Calculated properties

compound; symmetry; system; functional; remark; result; observed
orthorhombic NbTaTi6Si8; #25; -; DFT (PBEsol); -; atomic volume 14.5 Å³/atom; -
monoclinic NbMoPt4Si6; #6; -; DFT (PBEsol); -; formation energy from the elements -0.72 eV/atom; -
Ru7Pt3; Amm2; -; DFT (PBEsol); -; maximum first-shell Pt–neighbour separation r_max 2.790 Å; -
rhombohedral Co3NiGeSi3; #146; -; DFT (PBEsol); doubtful: it includes the strain energy of another functional's geometry; formation energy from the elements -0.57 eV/atom; -
ferroelectric LiTaO3; -; -; DFT (r2SCAN); -; calculated Eg 4.36 eV; band gap = 4.6 eV
orthorhombic Sc2ZrGeO7; #36; -; SevenNet-l3i5+D3(BJ) (machine-learned potential); -; formation energy from the elements -2.83 eV/atom; -
trigonal SnSi2CGe2; #156; -1% uniaxial deformation along [0001]; DFT (PBEsol); doubtful; average DOS within approximately ±0.4 eV of the Fermi level 0.139 states/eV per atom; -
tetragonal FeMn2Ni; #123; -; MACE-MPA-0 (machine-learned potential); -; K0 112 GPa; -
monoclinic SiGe5N8; #6; (001) in-plane biaxial strain of +3%; DFT (r2SCAN); -; conduction-band effective mass 0.27 mₑ; -
rhombohedral LiInF4; #166; -; HSE06@PBE; -; calculated Eg 5.92 eV; -
cubic LuGa3; #221; -; MACE-MPA-0 (machine-learned potential); -; "Voigt–Reuss–Hill shear modulus 44.04 GPa; VRH-averaged elastic modulus E 109.6 GPa; elastic tensor component C11 119.4 GPa; elastic tensor component C12 47.53 GPa; elastic tensor component C44 50.47 GPa; Voigt-Reuss-Hill Poisson ratio ν_VRH 0.244"; -
monoclinic TaNb2CP2; #8; -; AM05; -; average DOS within approximately ±0.2 eV of the Fermi level 0.594 states/eV per atom; -
cubic Sr2CaWO6; -; at 2 GPa; HSE06@PBE; -; calculated Eg 4.68 eV; Sr2CaWO6 (P21/c) at ambient pressure: optical gap = 3.6 eV (at room temperature, from the onset of optical absorption)
monoclinic Ti3SiO8; #12; (001) in-plane biaxial strain of -2%; rigid-ion Morse (force field); -; atomic volume 9.7 Å³/atom; -
rhombohedral Pd2Ni5; #166; ferromagnetically ordered; DFT (r2SCAN); doubtful: it includes the strain energy of another functional's geometry; formation energy from the elements 0.07 eV/atom; -
trigonal HfSi3C4; #156; -; DFT (LDA); -; hole eff. mass (directional harmonic avg.) 0.351 mₑ; -
orthorhombic AlB3N4; #25; -; DFT (LDA); -; calculated min. direct gap 2.762 eV; -
MoSe2; -; sheet, -1% biaxial strain in its plane; DFT (PBEsol); -; "strain-induced change in total energy 3.161 meV atom⁻¹; average in-plane stress σ2D (+ tensile, − compressive) -1.500 N/m"; -
monoclinic AuNaTe4; #13; at 4 GPa; DFT (r2SCAN); -; "lattice constant a 9.096 Å; b 4.388 Å; unit cell dimension c 10.03 Å; volumetric mass density 7.055 g/cc; average nearest-neighbor distance 2.715 Å; shortest Te nearest-neighbour distance 2.650 Å"; -
hexagonal ZnSe; -; -; DFT (PBEsol); -; lowest optical phonon frequency at Γ (imaginary shown as negative) 51.45 1/cm; -
8H-ZnS; #186; (0001) in-plane biaxial strain of -1%; HSE06@PBE; -; calculated min. direct gap 3.210 eV; unstrained ZnS (8H, P63mc): band gap = 3.83 eV
orthorhombic SnSi2O6; #21; +3% uniaxial deformation along [010]; rigid-ion Morse (force field); -; "strain-induced change in total energy 3.319 meV atom⁻¹; σ_uniaxial (tensile > 0) 2.245 GPa"; -
tetragonal SrGdCuO4; #107; -; MACE-MPA-0 (machine-learned potential); without LO-TO splitting; maximum zone-center phonon frequency (no LO-TO splitting) 621 1/cm; -
rhombohedral LaYLuScO6; #146; -; rSCAN; -; conduction-band effective mass 0.62 mₑ; -